Simulation summary

RbCeOSe (space group Pmm2), +3.6% biaxial strain in the (001) plane, other dimensions held
functional: PBEsol
total magnetic moment per atom: 0.25 μB/atom

Ta₃NbNi₈ (space group P3m1)
functional: PET-OMat-S (machine-learned potential)
elastic stiffness constant C44: 63.68 GPa
Poisson's ratio (Voigt–Reuss–Hill average): 0.339
polycrystalline longitudinal sound velocity: 5.168 km s⁻¹
transverse wave speed cT in a polycrystalline solid: 2.551 km s⁻¹
Debye temperature from elastic constants: 363.7 K

rock-salt titanium mononitride (space group Fm3̄m), uniaxial ε_[001] = +3%, ε⊥ = 0
functional: GFN1-xTB (tight binding)
frequency of the lowest Γ-point optical mode (negative values denote imaginary frequencies): 214.8 cm-1

IrTe2 (space group C2/m), +1% biaxial strain in the (001) plane
functional: r2SCAN
lattice constant a: 20.26 Å
lattice parameter b: 4.069 Å
length of lattice vector c: 5.341 Å
density ρ: 10.12 g/cm³
mean nearest-neighbour (NN) spacing: 2.654 Å
minimum distance from Te to its nearest neighbors: 2.629 Å
experiment: IrTe2 (C2/m): a = 19.945, b = 3.996, c = 5.313 Å (powder XRD, on the paper's own axes); unstrained IrTe2 (P-3m1): density 10.3 g/cm³ (X-ray density)

ZnFe₂Se₄ (space group Fd3̄m), antiferromagnetic order between adjacent (001) planes
functional: PBE
total magnetic moment per atom: 0.04 μB/atom

Zr₃N₂ (space group R3̄c)
functional: PBEsol
D(E) averaged from about 0.2 eV below to about 0.2 eV above EF: 0.409 states/eV per atom

WZrS2Te2 (space group P-6m2)
functional: rVV10
D(E) averaged from about 0.2 eV below to about 0.2 eV above EF: 0.596 states/eV per atom
isotropic shear modulus μ (Hill approximation): 10.75 GPa
Hill Young's modulus EH: 29.77 GPa
elastic stiffness constant C11: 80.13 GPa
elastic stiffness constant C12: 70.45 GPa
elastic stiffness constant C13: 16.47 GPa

cubic perovskite SZO
functional: PBEsol
frequency of the lowest Γ-point optical mode (negative values denote imaginary frequencies): -79.12 cm-1
mean high-frequency relative permittivity: 4.638
long-wavelength index of refraction (isotropic average): 2.154
birefringence Δn (ne − no): 0.000

B1 indium(III) nitride
functional: PW91
cell volume per atom: 13.1 Å³ per atom
experiment: InN (P63mc): volume 15.39 Å³/atom (diffraction)

TiWC (space group P3m1), (101̄0) in-plane biaxial strain of -1%
functional: r2SCAN
D(E) averaged from about 0.2 eV below to about 0.2 eV above EF: 0.250 states/eV per atom
mean Fermi velocity ⟨vF⟩: 2.364 10⁵ m/s
strain energy per atom: 4.135 meV per atom
average in-plane stress (tensile positive): -5.095 GPa

umangite (Cu₃Se₂), (001) in-plane biaxial strain of -1%
functional: PBE+D4
calculated band gap Eg: 0.00 eV

HfTi3O8 (space group C222), +2.25% uniaxial strain along [100]
functional: SCAN
average electron effective mass: 0.72 m₀

Ruddlesden-Popper barium orthostannate (space group I4/mmm), +3% (001) biaxial strain, out-of-plane dimension fixed
functional: PBEsol
remark: without LO-TO splitting
maximum zone-center phonon frequency (no LO-TO splitting): 508 cm-1

Sc2YN3 (space group Immm)
functional: MACE-MPA-0 (machine-learned potential)
heat of formation: -1.84 eV per atom

Hf₂Nb₂VC₅ (space group R3m), under 3 GPa pressure
functional: PBE
D(E) averaged from about 0.2 eV below to about 0.2 eV above EF: 0.334 states/eV per atom

InGa₂Sb₃ (space group P6₃mc)
functional: SevenNet-l3i5+D3(BJ) (machine-learned potential)
frequency of the lowest Γ-point optical mode (negative values denote imaginary frequencies): 19.54 cm-1